Calculated properties

## La3Ru2Ga3 (C2/m)
r2SCAN+D3(BJ) results
volume per atom: 23.0 A^3/atom

## C3H6Cl6Si3 (P-1)
HSE06+D3(BJ) results
volume per atom: 16.7 A^3/atom
lab value: volume = 17.37 Å³/atom (293 K, diffraction)

## Sc3InGa2Al4Sb10 (C2)
PBEsol results
volume per atom: 31.2 A^3/atom

## VNi7 (P-6m2)
MEAM (force field) results
volume per atom: 11.6 A^3/atom

## bismuth triselenide (C2/m), at 1 GPa
HSE06+D3 results
volume per atom: 27.8 A^3/atom
lab value: Bi2Se3 (R-3m) at ambient pressure: volume = 28.38 Å³/atom (diffraction)

## BaSrHg2Sb2 (P-3m1)
SOGGA results
volume per atom: 29.9 A^3/atom

## In2AlPAs2 (Pm), +2% uniaxial strain along [001]
r2SCAN results
volume per atom: 25.9 A^3/atom

## Fe2Ga (P-3m1)
PBEsol results
volume per atom: 11.9 A^3/atom